According to hybrid DFT (HSE06), SrCeV₂O₈ [I4̄m2] has a calculated direct band gap of 3.09 eV. According to DFT (PBEsol), Li3SrPb2 [P6/mmm] has a ρ of 5.68 g/cm³ and a DOS at the Fermi level of 0.52 per eV per atom. At the DFT (r2SCAN) level, Ca₄P₂I [R3̄m] shows an E_form of -1.37 eV atom⁻¹. At the r2SCAN, from the optical spectrum level, CaNi₂Si [Cmcm] shows an ω_p,intra of 4.51 eV. According to DFT (r2SCAN), Zr₃NbGa₂ [P3̄m1] has a ρ of 7.32 g/cm³, a decomposition energy ΔE_d (compound minus competing phases) of 43 meV atom⁻¹, a cohesive energy (E_coh) of 5.34 eV atom⁻¹ and a DOS at the Fermi level of 0.75 per eV per atom. At the DFT (PBEsol) level, Ti₂Hg₂C [P3̄m1] shows an ω_log of 19.1 meV and a λ_ep⟨(ħω)²⟩ of 294 meV². At the r2SCAN, averaged at 300 K level, orthorhombic PbBr₂ shows a direction-averaged hole mass of 1.85 m0. At the r2SCAN+rVV10 level, KYSe₂ [R3̄m] shows a volume of 28.6 A^3/atom. According to hybrid DFT (HSE06), CsGeI3 [R3m] has a calculated band gap of 1.41 eV. Experimentally, CsGeI3 (R3m) has a band gap of 1.6 eV. At the r2SCAN+rVV10 level, Ge₂OF₂ [P1̄] shows a net magnetization of 0.00 μB/atom. At the an independent-particle absorption spectrum (r2SCAN+rVV10, shifted to HSE06's gap) level, Be₁₀P₂Se₇ [P3m1] shows an independent-particle electronic dielectric constant of 6.35, a Δn(ω→0) in the IPA of 0.004, a static refractive index in the independent-particle approximation of 2.52, a polarization-dependent absorption edge shift of 0.08 eV and a calculated optical absorption edge minus bandgap of 1.21 eV. According to hybrid DFT (HSE06), KLaTiO₄ [P4/nmm] has a calculated direct band gap of 4.25 eV, a ρ of 4.86 g/cm³ and a decomposition energy ΔE_d (compound minus competing phases) of -10 meV atom⁻¹. In experiments on it, the band gap is 4.09 eV (powder).